As measured, unstrained ZrSe3 (P21/m) has a volume of 23.89 Å³/atom (diffraction). GFN1-xTB (tight binding) predicts that ZrSe3 (P21/m) (-0.8% uniaxial strain along [001]) (remark: doubtful: it relaxed to a cell whose proportions differ from the given one's by over 8%) has an atomic volume of 21.9 Å3/atom.
PBEsol predicts that MgZn2O3 (P-3m1) (ε_biax = -0.8% in the (0001) plane) has an atomic volume of 9.5 Å3/atom.
r2SCANh predicts that Ag2CoSnS4 (I-4) (remark: doubtful) has a calculated energy gap of 1.55 eV.
LDA gives InCrFCl2 (P4/mmm) (↑↑↓ spin order) a largest on-site spin moment of 2.933 μ_B and an energy relative to the ferromagnetically initialized state of -6.290 meV per Cr atom.
Measurements on InAs (wurtzite, P63mc) find a band gap of 0.44 eV (nanostructure, 300 K, polarized photocurrent spectroscopy). HSE06 predicts that wurtzite indium arsenide (P63mc) ([0001] axis strained uniaxially by +1%) has a calculated direct band gap of 0.400 eV, a strain energy of 0.868 meV/atom and an axial stress under uniaxial loading (tensile positive) of 1.037 GPa.
Measurements on U2RhIn8 (P4/mmm) find an ordered moment of 1.7 μB (single crystal, for U, single-crystal neutron diffraction). PBEsol predicts that U2RhIn8 (P4/mmm) (remark: not the ground state) has a mean density of states in a window of roughly ±0.4 eV centred on EF of 1.394 states/eV per atom, a degree of spin polarisation around EF of 58.20 % and a largest on-site spin moment of 2.154 μ_B.
r2SCAN+D3(BJ) gives TiZrSe2Te2 (C2/m) an atomic volume of 26.5 Å3/atom.
EAM (force field) gives Ni5Al6 (Immm) (-1% biaxial strain in the (001) plane) a strain energy of 2.234 meV/atom and an average in-plane stress (σxx + σyy)/2 (tensile > 0) of -2.990 GPa.